- Ru5Rh (P-3m1): PBEsol electronic density of states near the Fermi level (within about 0.4 eV) 0.931 states/eV per atom
- Br1 N1 Ta1 (R3m, rhombohedral), at 1 GPa: rev-vdW-DF2 electronic density of states near the Fermi level (within about 0.2 eV) 0.463 states/eV per atom
- hexagonal CdSe, +3% uniaxial strain along [0001], other dimensions held: PBE lowest optical-branch frequency at the BZ center (negative for an imaginary mode) 33.94 cm⁻¹
- rutile SnO2 (P42/mnm), -3% uniaxial strain along [001]: SevenNet-0 (machine-learned potential) atomic volume 12.5 Å³ per atom; vs experimental value: unstrained SnO2 (P42/mnm): volume = 11.91 Å³/atom (diffraction)
- Bi1 K1 O6 Sn2 (Fm-3m, cubic): PBE (remark: doubtful) CBM effective mass 0.29 m_e
- SnGeO4 (Cmmm), +5.4% shear strain between [001] and [010]: PBE theoretical band gap E_g 1.02 eV
- Al2 La1 O6 Sc1 (P-3m1, trigonal), +0.5% biaxial strain in the (10-10) plane: PBE0 theoretical direct band gap 6.057 eV
- F6 Pb1 Si1 (R-3, rhombohedral): PBEsol (remark: doubtful: it includes the strain energy of another functional's geometry) formation energy -2.84 eV/atom
- CoCrGe2 (P21), -1% uniaxial strain along [001]: PET-OMat-S (machine-learned potential) ΔE vs. the undeformed cell 0.689 meV per atom, uniaxial stress σ (positive in tension) -1.724 GPa
- Cd1 Mg5 O6 (C2/m, monoclinic), +0.75% biaxial strain in the (001) plane: PBE CBM effective mass 0.32 m_e
- CdHgZr2S6 (R32), +1.6% biaxial strain in the (0001) plane, other dimensions held: LDA theoretical band gap E_g 0.66 eV
- Nb1 W2 (I4/mmm, tetragonal): SCAN electronic density of states near the Fermi level (within about 0.2 eV) 0.378 states/eV per atom, Fermi-surface average of v_F 8.375 10⁵ m/s